Computed values

We ran PET-MAD-S 1.6 (machine-learned potential) on NbMo3C2N2 in Pmm2 and found that its frequency of the lowest Γ-point optical mode (negative values denote imaginary frequencies) is 179.4 cm⁻¹.

In experiments on unstrained CuO (C2/c), the volume is 10.13 Å³/atom (diffraction). We ran DFT-PBEsol on CuO in P4_2/mmc (uniaxial strain ∥ [100]: +2%) and found that its cell volume per atom is 10.8 Å³ per atom.

When ScGaP2O8 in P-4 (-2% biaxial strain in the (001) plane) is calculated with DFT-PBE (remark: doubtful), the harmonic mean of the directional hole effective masses is 5.774 m₀.

Measurements on unstrained CuMnSb (F-43m) find a band gap of 0 eV (a metal, no gap). When CuMnSb in I-4m2 (+2% strain along the [001] axis, no transverse cell relaxation) is calculated with DFT-PBE, the computed E_gap is 0.00 eV.

We ran DFT-PBE on NaCl-type BaS (under biaxial strain of +1.5% in the (001) plane) and found that its harmonic mean of the directional hole effective masses is 0.602 m₀, its E(ε) − E(0) is 4.211 meV per atom and its average in-plane normal stress (+ tensile, − compressive) is 1.369 GPa.

We ran DFT-PBEsol on Ge2SiN4 in Cc (under 16 GPa) and found that its maximum first-shell bond length around germanium is 1.836 Å and its volume strain εV is -6.511 %.

When CoNiAu2Sn4 in P2/m (+1% biaxial strain in the (100) plane) is calculated with PET-OMat-S (machine-learned potential), the cell volume per atom is 20.2 Å³ per atom.

When InGa2AlO6 in R3 (under biaxial strain of -0.5% in the (0001) plane) is calculated with WC (remark: doubtful), the harmonic mean of the directional hole effective masses is 1.477 m₀.

We ran MEAM (force field) on CoNi in R-3m and found that its cell volume per atom is 11.0 Å³ per atom.

In experiments on SiO2 (P41212), the volume is 14.40 Å³/atom (338 K, diffraction). We ran BKS (force field) on low cristobalite (SiO2) and found that its cell volume per atom is 13.2 Å³ per atom.

We ran DFT-PBE on a two-dimensional (2D) nanosheet of HfSnS2Te2 (+3% in-plane uniaxial strain perpendicular to the shortest lattice vector, other dimensions fixed) and found that its DOS near EF (about ±0.2 eV) is 0.260 states/eV per atom.

When Si3P4 in P63 is calculated with r²SCAN+D3(BJ), the electron effective mass m* is 0.49 m₀.

When TaSi3C2Ge2 in P3m1 (under 15 GPa) is calculated with DFT-PBE, the DOS near EF (about ±0.2 eV) is 0.247 states/eV per atom.

We ran DFT-PBE on WZrSi2O8 in Pm (constrained to the WGeSi2O8 lattice) and found that its average nearest-neighbor distance is 1.820 Å and its mean distance d_avg of the 6 nearest atoms from the Zr site is 2.065 Å.

When TiTaNb5Ru7 in Amm2 is calculated with PET-MAD-S 1.6 (machine-learned potential), the cell volume per atom is 15.7 Å³ per atom.

We ran PBE+D3(BJ) on K2NiF4-type Rb2MgF4 and found that its cell volume per atom is 16.5 Å³ per atom.

We ran DFT (LDA) on K5AgTe3 in P-62m (remark: doubtful) and found that its harmonic mean of the directional hole effective masses is 1.526 m₀.

When MgCdSe2 in I-42d is calculated with DFT-PBEsol, the computed smallest direct gap is 1.468 eV.

When Ca2CuB2O6 in R-3m (under 12 GPa) is calculated with PW91, the net magnetic moment μ is 0.09 μB per atom.

We ran DFT (r2SCAN) on Ag in I4/mmm and found that its DOS near EF (about ±0.4 eV) is 0.268 states/eV per atom.

When Tl2MoO6 in P-31m is calculated with WC (remark: doubtful: it includes the strain energy of another functional's geometry), the E_f is -1.13 eV per atom.

We ran DFT (LDA) on HfOS in P2_13 (under biaxial strain of +1.5% in the (001) plane) and found that its computed E_gap is 2.53 eV.

We ran DFT-PBEsol on Zr3Si3N8 in R-3m (constrained to the Ge3Si3N8 lattice) and found that its computed E_gap is 0.64 eV.

When Ca4Cr7O16 in Fmm2 is calculated with PBE+U, the E_f is -2.33 eV per atom.

When Mg8S4Se3Te in P3m1 (under biaxial strain of +0.75% in the (0001) plane) is calculated with HSE06@PBE, the computed smallest direct gap is 2.056 eV.

When HfVO4 in Cm is calculated with DFT-PBEsol (remark: doubtful: the gap is so narrow that the bands may be inverted), the electron effective mass m* is 2.39 m₀.

We ran MACE-MPA-0 (machine-learned potential) on Sr2ScTaO6 in C2/c and found that its E_f is -3.37 eV per atom.

We ran DFT-PBE on NaAlTe2 in I4/mcm (uniaxial strain ∥ [100]: +3%) and found that its electron effective mass m* is 0.30 m₀.

When PtNi2GeSi2 in Pmm2 is calculated with DFT (LDA), the DOS near EF (about ±0.4 eV) is 0.269 states/eV per atom.

When BeCuO2 in I-42d is calculated with MACE-MPA-0 (machine-learned potential), the stiffness matrix element C44 is 74.91 GPa, the ν_VRH is 0.344, the longitudinal sound velocity vl (polycrystalline) is 6.732 km/s, the transverse sound velocity vt of the polycrystalline aggregate is 3.281 km/s and the Debye temperature (elastic) is 527.9 K.

When YGa2Al3N6 in P3m1 is calculated with DFT-PBE, the harmonic mean of the directional hole effective masses is 1.038 m₀.

When SnPtS4 in P-3m1 is calculated with PET-OMAD-S+D3(BJ) (machine-learned potential) (remark: doubtful: it relaxed to a cell whose proportions differ from the given one's by over 8%), the frequency of the lowest Γ-point optical mode (negative values denote imaginary frequencies) is 47.61 cm⁻¹.